According to HSEsol, Hf2AuN (space group P63/mmc) has a density of electronic states g(E) within roughly 0.4 eV on either side of the Fermi level of 0.340 states/eV per atom.
At the rVV10 level, the neutral H_{i} defect in I (iodine) (space group P2/c) (cell size N_atoms = 32) shows a calculated energy gap between occupied and unoccupied states of 0.069 eV.
At the rVV10 level, a freestanding sheet of Na2ZrCl6 (sodium hexachlorozirconate) (space group R-3) (1 ML) shows a calculated band-gap energy of 3.75 eV.
According to GGA-PBEsol, the neutral V_{La} defect in CaLaCo4 (space group F-43m) (cell size N_atoms = 24) has a density of electronic states g(E) within roughly 0.4 eV on either side of the Fermi level of 1.392 states/eV per atom, a spin polarization near the Fermi level of -59.45 %, a net magnetic moment of the simulation cell (spin only) of 16.46 Bohr magnetons and a largest atomic spin magnetic moment of 1.374 Bohr magnetons.
At the SevenNet-0 (machine-learned potential) level, SrIrNiZn (space group R3m) shows an elastic stiffness coefficient c44 of 17.22 GPa, a Poisson's ratio (Hill) of 0.353, a longitudinal wave speed c_L in a polycrystal of 3.690 km/s, a transverse elastic wave velocity in the polycrystal of 1.757 km/s and a Debye temperature from elastic constants of 215.8 K.
According to optB88-vdW, a (10-10) slab of HfAgZn (thickness: approx. 13 Å, indexing: ordered cell, substitution: Cu for outermost Ag) has a work function φ of 4.47 eV.
According to BEEF-vdW, a freestanding sheet of 2H-niobium ditelluride (space group P63/mmc) (1 ML) has a density of electronic states g(E) within roughly 0.2 eV on either side of the Fermi level of 1.069 states/eV per atom.
According to optB88-vdW, the (110) surface of Pd5Zn4Al (space group P4/mmm) (8.8 Å film) (remark: doubtful) has a density of electronic states g(E) within roughly 0.2 eV on either side of the Fermi level of 0.297 states/eV per atom.
At the r²SCAN+D3(BJ) level, a (010)-oriented surface of Zr5In (space group Cmmm) (13.6 Å slab) (remark: doubtful: it includes the strain energy of another functional's geometry) shows a γ_surf of 2.06 J m⁻².
According to r²SCAN, the neutral V_{Na} defect (site 4 of 5) in Na8Cu5O10 (space group Cm) (supercell size: 46 atoms, reference: pure elements) has a formation enthalpy of 1.81 eV.
According to BEEF-vdW, a (10-11)-oriented surface of Sc2Hf3N4 (space group P-3m1) (10.8 Å slab) has a work function φ of 3.63 eV.
According to MGGAC, a (001) film of Na2TiO3 (about 8 Å thick) has an electron affinity (EA) of 1.34 eV.
At the MACE-MPA-0 (machine-learned potential) level, Pt2In3 (space group P-3m1) shows a volume per atom of 20.7 Å^3/atom.
At the BEEF-vdW level, Sc3NiZn2 (space group P4/mmm) shows a density of electronic states g(E) within roughly 0.2 eV on either side of the Fermi level of 0.807 states/eV per atom.
According to GGA-PBEsol, Ba3SrCu4O8 (space group Cm) has an E_form of -1.76 eV atom⁻¹.
According to optB86b-vdW, the neutral Sb_{As} defect (site 1 of 2) in Ga4PAs2Sb (space group Pm) (supercell size: 32 atoms, reference: pure elements) (remark: doubtful: it includes the strain energy of another functional's geometry) has a formation enthalpy of 0.61 eV.
At the HSE level, a (010)-oriented surface of Ag2AlTe3 (space group Cc) (6.6 Å slab) shows a density of electronic states g(E) within roughly 0.2 eV on either side of the Fermi level of 0.527 states/eV per atom.
At the PBEsol+DMFT level, a (010)-oriented surface of TaVGe (space group Pnma) (5.1 Å slab) shows a maximum PM-phase persistent d-shell moment of 1.555 Bohr magnetons, a largest equal-time local magnetic moment of any d shell of 2.452 Bohr magnetons and a quasiparticle mass renormalisation of 1.982.
At the revTPSS level, Hg substituting for Ag in AgAlTe2 (space group I-42d) (1 in 8) (remark: doubtful) shows a net magnetic moment of the simulation cell (spin only) of 0.500 Bohr magnetons and a largest atomic spin magnetic moment of 0.125 Bohr magnetons.
According to r²SCAN, a (100)-oriented surface of ZrTiSi4 (space group Pmma) (3.6 Å slab) has a calculated band-gap energy of 0.00 eV.
According to r²SCAN, the (001) surface of Sc2InN (space group Cmcm) (4.5 Å film) has a work function φ of 3.21 eV.
At the r²SCAN level, the Sc_{Nb} defect in NbPt6In (space group P4/mmm) (1 in every 4 substituted) shows a length of lattice vector a of 3.995 angstrom, a cell parameter along the c axis of 7.983 angstrom, an avg. dopant–NN distance (12 neighbors) of 2.812 angstrom and a per-atom volume change ΔV/V_0 of -0.045 %.
According to r²SCAN, the Bi_{Sn} defect (site 1 of 4) in SiSn (space group P3m1) (1 in every 16 substituted) has a length of lattice vector a of 4.275 angstrom, a cell parameter along the c axis of 13.89 angstrom, an avg. dopant–NN distance (4 neighbors) of 2.722 angstrom and a per-atom volume change ΔV/V_0 of 1.151 %.
According to MACE-MPA-0+D3(BJ) (machine-learned potential), CsCN4O2 (space group P-1) has a volume per atom of 15.7 Å^3/atom. In experiments on it, the volume is 15.01 Å³/atom (153 K, diffraction).
At the r²SCAN level, the neutral V_{Ag} defect in Ca4PdAu2Ag (space group R-3m) (cell size N_atoms = 32) shows a density of electronic states g(E) within roughly 0.4 eV on either side of the Fermi level of 0.550 states/eV per atom.
According to r²SCAN, the neutral Vac_{Ni} defect in SrNi2V2O8 (space group R-3) (cell size N_atoms = 52) has an average outward displacement of the defect's nearest neighbors of 0.148 angstrom and a max. displacement of host atoms of 0.178 angstrom.
According to r²SCAN+SOC, the neutral Y_{i} defect in Y2CuSe (space group P21/m) (supercell size: 32 atoms, reference: pure elements) (remark: doubtful: it includes the strain energy of another functional's geometry) has a formation enthalpy of 3.74 eV.
At the r²SCAN+rVV10 level, Ti3Fe2Ru4Si3 (space group Imm2) shows a volume per atom of 12.6 Å^3/atom.
According to LDA, a (100)-oriented surface of MgPdGa (space group Pnma) (11.6 Å slab) (remark: doubtful: it includes the strain energy of another functional's geometry) has a γ_surf of 1.42 J m⁻².
At the HSE level, a (100)-oriented surface of Rb4OBr2 (space group I4/mmm) (5.4 Å slab) shows an ionization potential (IP) of 3.08 eV.
According to HSE, Mg4Co (space group I4/m) has a density of electronic states g(E) within roughly 0.4 eV on either side of the Fermi level of 0.255 states/eV per atom.
According to HISS, KGaSe2 (space group C2/c) has a calculated minimum direct band gap of 3.765 eV and a directional harmonic mean hole mass ⟨1/m_h*⟩⁻¹ of 1.083 m0.